First-principles data

Crystal; Space group; System; observed; Functional; Remark; Result
rocksalt PbTe; -; -; band gap 0.3 eV (approximate); PBEsol; -; "calculated maximum bandgap in the neighbourhood of the Fermi energy 0.650 eV; calculated occupied-unoccupied gap 0.650 eV"
Cd5HgSbSe5; R3; middle impurity pair; -; r2SCAN; -; "calculated maximum bandgap in the neighbourhood of the Fermi energy 0.499 eV; calculated occupied-unoccupied gap 0.000 eV"
Sr3PbTe4; P4/mmm; neutral Sr on the Pb site (Sr_{Pb}), 32-atom simulation cell; -; GW (G₀W₀@PBEsol); -; "calculated maximum bandgap in the neighbourhood of the Fermi energy 1.833 eV; calculated occupied-unoccupied gap 1.833 eV"
MgPbBr4; P2/m; Sb-for-Pb substitution (Sb_{Pb}), site fraction 1/4; -; r2SCAN+D3(BJ); -; "calculated maximum bandgap in the neighbourhood of the Fermi energy 1.425 eV; calculated occupied-unoccupied gap 0.915 eV"
Be2H3BO5; P1; neutral H vacancy (site 1 of 3), 33-atom cell; -; LDA; -; "calculated maximum bandgap in the neighbourhood of the Fermi energy 4.642 eV; calculated occupied-unoccupied gap 0.734 eV"
KTcCl3; Cc; Se-for-Cl substitution (Se_{Cl}) (site 1 of 6), site fraction 1/24; -; HSE06; doubtful; calculated maximum bandgap in the neighbourhood of the Fermi energy 1.641 eV
Sr3CoC3N3; P6_3/m; Ir-for-Co substitution (Ir_{Co}), site fraction 1/4; -; PBEsol; -; "calculated maximum bandgap in the neighbourhood of the Fermi energy 0.972 eV; calculated occupied-unoccupied gap 0.972 eV"
scheelite SrWO4; I4_1/a; Ir-for-W substitution (Ir_{W}), site fraction 1/4; -; HSE06; doubtful; calculated maximum bandgap in the neighbourhood of the Fermi energy 1.770 eV
BaAgBiTe3; P2_1/m; Se-for-Te substitution (Se_{Te}) (6-fold site), 4.17% Se-doped; -; DD-RSH-CAM; -; "calculated maximum bandgap in the neighbourhood of the Fermi energy 1.494 eV; calculated occupied-unoccupied gap 1.494 eV"
Mg3Cd3Zn2O8; Amm2; neutral missing Cd atom (V_{Cd}) (site 1 of 2), 32-atom simulation cell; -; HSE06; -; "calculated maximum bandgap in the neighbourhood of the Fermi energy 1.583 eV; calculated occupied-unoccupied gap 0.000 eV; highest spin magnetic moment among all atomic sites 0.320 μB"
HfP2S6; Fdd2; Te substituting for P, 1 in 8; -; TPSSh; -; "calculated maximum bandgap in the neighbourhood of the Fermi energy 1.222 eV; calculated occupied-unoccupied gap 1.126 eV; M_tot per cell 1 μB; highest spin magnetic moment among all atomic sites 0.179 μB"
Li2CrCl4; C2/c; neutral O interstitial, 28-atom cell; -; r2SCAN; not the ground state; "calculated maximum bandgap in the neighbourhood of the Fermi energy 0.472 eV; calculated occupied-unoccupied gap 0.438 eV"
rocksalt SrO; -; Pb-for-Sr substitution (Pb_{Sr}), site fraction 1/16; undoped SrO (Fm-3m): band gap 6.0 eV; GW (G₀W₀@r2SCAN); -; "calculated maximum bandgap in the neighbourhood of the Fermi energy 4.195 eV; calculated occupied-unoccupied gap 4.195 eV"
CdSiP2; I-42d; Na substituting for Cd, 1 in 8; undoped CdSiP2 (chalcopyrite, I-42d): band gap 2.2 eV (298 K); WC; -; "calculated maximum bandgap in the neighbourhood of the Fermi energy 1.187 eV; calculated occupied-unoccupied gap 0.000 eV"
RhTe6Br3; R-3c; -; -; HSEsol; -; "calculated maximum bandgap in the neighbourhood of the Fermi energy 1.741 eV; calculated occupied-unoccupied gap 1.741 eV"
Rb2LiAlH6; P-3m1; neutral O interstitial, 60-atom cell; -; B3PW91; -; "calculated maximum bandgap in the neighbourhood of the Fermi energy 4.117 eV; calculated occupied-unoccupied gap 4.117 eV"
chalcopyrite ZnGeAs2; I-42d; Ta substituting for Ge, 6.25% Ta; undoped ZnGeAs2 (I-42d): band gap 1.15 eV; r2SCAN+D3(BJ)-ATM; -; "calculated maximum bandgap in the neighbourhood of the Fermi energy 0.447 eV; calculated occupied-unoccupied gap 0.447 eV"
BaSrCa2Sb2O; I4mm; As-for-O substitution (As_{O}), site fraction 1/5; -; HSE06; -; "calculated maximum bandgap in the neighbourhood of the Fermi energy 1.027 eV; calculated occupied-unoccupied gap 0.000 eV"
Al7As3Sb4; R3m; -; -; HSE06; -; "calculated maximum bandgap in the neighbourhood of the Fermi energy 1.138 eV; calculated occupied-unoccupied gap 1.138 eV"
Ga3AlAs4; P3m1; neutral Al on the Ga site (Al_{Ga}) (site 3 of 6), 48-atom simulation cell; Ga0.75Al0.25As (alloy, F-43m): band gap 1.81 eV (film, 300 K, direct, reflectivity); MN12-SX; -; "calculated maximum bandgap in the neighbourhood of the Fermi energy 1.492 eV; calculated occupied-unoccupied gap 1.492 eV"
Ge3Si7; I-4m2; -; Si0.7Ge0.3 (alloy, amorphous): optical gap 1.55 eV (film, hydrogenated (a-Si1-xGex:H), glow discharge); r2SCAN+rVV10; -; "calculated maximum bandgap in the neighbourhood of the Fermi energy 0.557 eV; calculated occupied-unoccupied gap 0.557 eV"
In3Ga2N5; R3m; neutral missing In atom (V_{In}) (site 1 of 3), 30-atom simulation cell; -; TPSSh; doubtful; "calculated maximum bandgap in the neighbourhood of the Fermi energy 0.528 eV; calculated occupied-unoccupied gap 0.528 eV"
CaPd3S4; Pm-3n; neutral Pd vacancy, 32-atom cell; -; B3PW91; -; "calculated maximum bandgap in the neighbourhood of the Fermi energy 0.406 eV; calculated occupied-unoccupied gap 0.406 eV"
K2B2ZrO6; R-3m; Cs substituting for K, 1 in 8; -; revPBE0; -; "calculated maximum bandgap in the neighbourhood of the Fermi energy 6.140 eV; calculated occupied-unoccupied gap 6.140 eV"